{"compound": "antifluorite Na2S", "method": "r²SCANh", "theoretical band gap [eV]": 3.65}
{"compound": "Sc2CF2", "space_group": "P2_1/m", "method": "r²SCAN+rVV10", "formation energy [eV per atom]": -2.71}
{"compound": "Li4SnO4", "space_group": "C2/m", "method": "GGA-PBEsol", "magnetic moment [μB per atom]": 0.00}
{"compound": "La4ThP3S2", "space_group": "I4/mmm", "method": "r2SCAN meta-GGA", "formation energy [eV per atom]": -2.08}
{"compound": "MoCdBr6", "space_group": "C2", "method": "r²SCAN+rVV10", "density [g/cm³]": 4.81, "energy above competing phases [meV/atom]": 18, "cohesive energy [eV/atom]": 2.81}
{"compound": "FeRaO3", "space_group": "R-3m", "method": "r²SCAN+U", "density [g/cm³]": 7.78, "energy above competing phases [meV/atom]": -21, "states at Fermi level [per eV per atom]": 0.16}
{"compound": "SrBaO2", "space_group": "P6_3/mmc", "method": "r2SCAN meta-GGA", "formation energy [eV per atom]": -2.86}
{"compound": "Bi2ZnRa2", "space_group": "Ibam", "method": "HSE06 hybrid DFT", "theoretical least direct gap [eV]": 0.78}
{"compound": "Ge2H6BrCl", "space_group": "Cm", "method": "r²SCAN+D4", "formation energy [eV per atom]": -0.19}
{"compound": "K2FeIO6", "space_group": "R-3m", "method": "r²SCAN+U", "density [g/cm³]": 4.44, "energy above competing phases [meV/atom]": 23}
{"compound": "K3Ag2AuBi2", "space_group": "C2/m", "method": "r²SCAN+rVV10", "volume [Å³ per atom]": 30.6}
{"compound": "Sn2Al2Na3Sb", "space_group": "Cmcm", "method": "r²SCAN+rVV10", "density [g/cm³]": 3.87, "cohesive energy [eV/atom]": 2.86, "states at Fermi level [per eV per atom]": 0.063}
{"compound": "Ru2KAs2", "space_group": "I4/mmm", "method": "r²SCAN+rVV10", "density [g/cm³]": 6.18, "energy above competing phases [meV/atom]": -56, "cohesive energy [eV/atom]": 4.55, "states at Fermi level [per eV per atom]": 0.48}
{"compound": "AlCaSiN3", "space_group": "Cc", "method": "PBEsol, quasi-harmonic to first order", "mean linear thermal expansion at 300 K by PBEsol [10⁻⁶/K]": 4.2, "mean linear thermal expansion from 300 to 1000 K by PBEsol [10⁻⁶/K]": 5.9, "mean Grüneisen parameter at 300 K by PBEsol": 0.94}
{"compound": "ZnLi2SiSe4", "space_group": "Pmn2_1", "method": "HSEsol", "theoretical least direct gap [eV]": 2.96, "density [g/cm³]": 3.97, "energy above competing phases [meV/atom]": 11}
{"compound": "Th3Si4", "space_group": "Immm", "method": "r2SCAN meta-GGA", "magnetic moment [μB per atom]": 0.00}
{"compound": "KCsS3", "space_group": "Cmc2_1", "method": "r²SCAN+rVV10", "density [g/cm³]": 2.99, "energy above competing phases [meV/atom]": -2, "cohesive energy [eV/atom]": 3.18}
{"compound": "Pb2Zr", "space_group": "P6_222", "method": "r2SCAN meta-GGA", "formation energy [eV per atom]": -0.16}
{"compound": "Ti3CoBa4O11", "space_group": "P4/mmm", "method": "r2SCAN meta-GGA", "density [g/cm³]": 6.07, "energy above competing phases [meV/atom]": 33, "cohesive energy [eV/atom]": 6.16}
{"compound": "TmCrTeO6", "space_group": "P-31c", "method": "r²SCAN+U", "remark": "4f levels left out", "theoretical band gap [eV]": 3.19}
{"compound": "MoCsF4", "space_group": "P1", "method": "r2SCAN meta-GGA", "formation energy [eV per atom]": -2.77}
{"compound": "NiPuO2(OH)4·2H2O", "space_group": "I4", "method": "r²SCAN+rVV10", "volume [Å³ per atom]": 7.9}
{"compound": "CuPd6FeMn2", "space_group": "I-4m2", "method": "r2SCAN meta-GGA", "formation energy [eV per atom]": -0.28}
{"compound": "gamma-Fe2SiO4", "space_group": "Fd-3m", "method": "r²SCAN+U", "formation energy [eV per atom]": -2.19, "lab value": "formation enthalpy -1471 kJ/mol (γ, 298 K)"}
{"compound": "KNaFeO5P", "space_group": "Ama2", "method": "r2SCAN meta-GGA", "density [g/cm³]": 2.69, "energy above competing phases [meV/atom]": 18, "cohesive energy [eV/atom]": 4.90}
{"compound": "Rh2Mg2Sr", "space_group": "I4/mmm", "method": "r2SCAN meta-GGA", "magnetic moment [μB per atom]": 0.00}
{"compound": "Sr11Ba9O20", "space_group": "R-3m", "method": "r2SCAN meta-GGA", "volume [Å³ per atom]": 19.0}
{"compound": "ZnNa2F6", "space_group": "Fm-3m", "method": "r2SCAN meta-GGA", "volume [Å³ per atom]": 12.2}
{"compound": "Cu6K3S7", "space_group": "P-4m2", "method": "r2SCAN meta-GGA", "magnetic moment [μB per atom]": 0.00}
{"compound": "InMgSc", "space_group": "I4mm", "method": "GGA-PBEsol", "remark": "the magnetic order is undecided", "largest atomic moment [μB]": 0.30, "magnetisation [T]": 0.00, "size of the spin polarisation at Fermi level [%]": 0.0, "lead of parallel spins over the best other order [meV per magnetic atom]": -2}
{"compound": "NaMnF3", "space_group": "Pnma", "method": "r²SCAN+U", "volume [Å³ per atom]": 12.6, "lab value": "volume 12.76 Å³/atom (diffraction)"}
{"compound": "NiTi3", "space_group": "I-42m", "method": "r2SCAN meta-GGA", "formation energy [eV per atom]": -0.17}